Simulation summary

crystal  space group  system  method  remark  result  experimental value
intermetallic TiTa₂Nb₃  No. 123  -1.5% [110] uniaxial strain  DFT-r2SCAN  -  frequency of the lowest Γ-point optical mode (negative values denote imaginary frequencies) 50.82 cm-1  -
CaTiN2  P4/nmm  on the lattice of CaHfN2  DFT-PBEsol  -  frequency of the lowest Γ-point optical mode (negative values denote imaginary frequencies) 27.82 cm-1  -
Y3RuAu2  P4/mmm  -  r2SCAN+rVV10  -  ΔEf -0.76 eV atom⁻¹  -
intermetallic Zr₂InAl  No. 123  under biaxial strain of +0.5% in the (100) plane  PET-MAD-S 1.6 (machine-learned potential)  without LO-TO splitting  highest-frequency Γ mode without LO–TO splitting 306 cm-1  -
Ti3VIn2  P4/mmm  at 10 GPa  DFT-r2SCAN  without LO-TO splitting  highest-frequency Γ mode without LO–TO splitting 306 cm-1  -
K2WO2F4  C2/m  -  DFT-PBEsol  without LO-TO splitting  highest-frequency Γ mode without LO–TO splitting 853 cm-1  -
γ′-Ni₄N  -  under biaxial strain of -2.4% in the (001) plane  DFT-HSE06  doubtful: the cells may be in different spin or electronic states, so their differences needn't come from the stated change  DOS near EF (about ±0.2 eV) 0.267 states/eV per atom; spin polarization around the Fermi energy -20.53 %; largest local magnetic moment (spin contribution) 1.033 μB; strain energy -85.18 meV per atom; mean in-plane normal stress in the tension-positive convention -14.18 GPa  -
CuTiP₂ (copper titanium phosphide)  No. 129  -  DFT-PBEsol  -  room-temperature resistivity 22.2 μΩ·cm  -
TiNbC2  Pmm2  -  DFT-r2SCAN  -  DOS near EF (about ±0.2 eV) 0.719 states/eV per atom; average vF 2.887 10⁵ m/s  -
MgAu4Sn  F-43m  -  N12  -  atomic volume 19.6 Å³ per atom  -
Ag₃In₃TeSe₅  No. 8  -  optB88-vdW  doubtful: it includes the strain energy of another functional's geometry  E_mix (ref. AgInSe₂ and AgInTe₂, both R3̄m) 5.013 meV per atom  -
NbO (niobium oxide)  No. 221  under uniaxial strain of +1% in the [111] direction, other dimensions fixed  DFT-r2SCAN  without LO-TO splitting  highest-frequency Γ mode without LO–TO splitting 481 cm-1  -
Au₃BiTe₄ (gold bismuth telluride)  No. 12  -  DFT-r2SCAN  -  average Au-site bond length (6 nearest neighbors) 3.017 Å  -
intermetallic Pt₃Pd  No. 139  +3% (001) biaxial strain, out-of-plane dimension fixed  r2SCAN+SOC  -  DOS near EF (about ±0.2 eV) 1.719 states/eV per atom; average vF 2.603 10⁵ m/s; strain energy 40.37 meV per atom; mean in-plane normal stress in the tension-positive convention 13.03 GPa  -
BaMg₂Sb₂ (barium magnesium antimonide)  No. 139  -  PBEsol on HSE06 bands+SOC  -  direction-averaged μe at 300 K 91.91 cm² V⁻¹ s⁻¹; μe,ab (300 K) 110.3 cm² V⁻¹ s⁻¹; mobility of electrons parallel to the c axis at T = 300 K 55.19 cm² V⁻¹ s⁻¹; hole mobility μh at 300 K (averaged over directions) 29.67 cm² V⁻¹ s⁻¹; basal-plane μp at 300 K 11.20 cm² V⁻¹ s⁻¹; hole mobility parallel to c at T = 300 K 66.62 cm² V⁻¹ s⁻¹  -
AgRbK₂OI₂  No. 107  -  DFT-HSE06  -  electron effective mass m* 0.38 m_e  -
NaBaTa₂O₆ (sodium barium tantalum oxide)  No. 123  -  DFT-PBEsol  -  ΔEf -2.86 eV atom⁻¹  -
EuNiGe₃ (europium nickel germanide)  No. 107  -  DFT-PBEsol  -  DOS near EF (about ±0.2 eV) 0.640 states/eV per atom; spin polarization around the Fermi energy 49.67 %; largest local magnetic moment (spin contribution) 6.708 μB  -
InAl₂P₃ (indium aluminum phosphide)  No. 119  under uniaxial strain of +3% in the [001] direction, other dimensions fixed  TASK  -  calculated lowest direct band-gap energy E_dir 2.719 eV  -
CaNiC  P42/mmc  on the lattice of CaNiN  DFT-PBEsol  -  mean distance to the closest neighbouring atom 1.995 Å; average C-site bond length (2 nearest neighbors) 1.756 Å  -
KLaZr₂O₆ (potassium lanthanum zirconium oxide)  No. 44  -  MACE-MPA-0+D3(BJ) (machine-learned potential)  without LO-TO splitting  highest-frequency Γ mode without LO–TO splitting 740 cm-1  -
intermetallic TaRhIr₂  No. 123  -  DFT-PBEsol  -  incompressibility 338 GPa  -
intermetallic LiZn₂GaAl  No. 119  -  HISS  -  frequency of the lowest Γ-point optical mode (negative values denote imaginary frequencies) 96.94 cm-1  -
YRuAl  P-62m  -  DFT-HSE06  -  elastic constant C33 154.6 GPa; elastic constant C44 52.54 GPa; isotropic Poisson ratio (VRH) 0.354; longitudinal wave velocity of the polycrystalline aggregate 5.128 km/s; shear sound speed (polycrystalline) 2.440 km/s; Debye temperature from elastic wave velocities 308.0 K  -
intermetallic Y₂PdAg  No. 123  under biaxial strain of +2% in the (110) plane  optPBE-vdW  without LO-TO splitting  highest-frequency Γ mode without LO–TO splitting 156 cm-1  -
Sr₂NiO₃ (strontium nickel oxide)  No. 71  -  DFT (LDA)  doubtful: it includes the strain energy of another functional's geometry  ΔEf -2.51 eV atom⁻¹  -
ε-InSe  -  under uniaxial strain of +1.5% in the [112̄0] direction, other dimensions fixed  r2SCAN+D3(BJ)  -  frequency of the lowest Γ-point optical mode (negative values denote imaginary frequencies) 16.46 cm-1  -
α-PbO2-type SnO2  Pbcn  +2.4% biaxial strain in the (001) plane, other dimensions held  DFT-PBEsol  doubtful  total (electronic + ionic) dielectric constant 14.0  unstrained SnO2 (P42/mnm): static permittivity = 12.6
MgZnO₂ (magnesium zinc oxide)  No. 31  under biaxial strain of +0.8% in the (001) plane  DD-r2SCANH  -  calculated lowest direct band-gap energy E_dir 4.710 eV  MgZnO2 (alloy, P63mc): band gap = 4.5 eV (film)
ScIn₂AlN₄ (scandium indium aluminum nitride)  No. 38  at a pressure of 12 GPa  DFT-PBEsol  -  calculated lowest direct band-gap energy E_dir 1.579 eV  -
InAl₂NAs₂  No. 44  under biaxial strain of -2.25% in the (100) plane  DFT-PBEsol  -  atomic volume 19.0 Å³ per atom  -
RbZn₄P₃ (rubidium zinc phosphide)  No. 166  -  DFT-PBEsol  -  incompressibility 57 GPa  -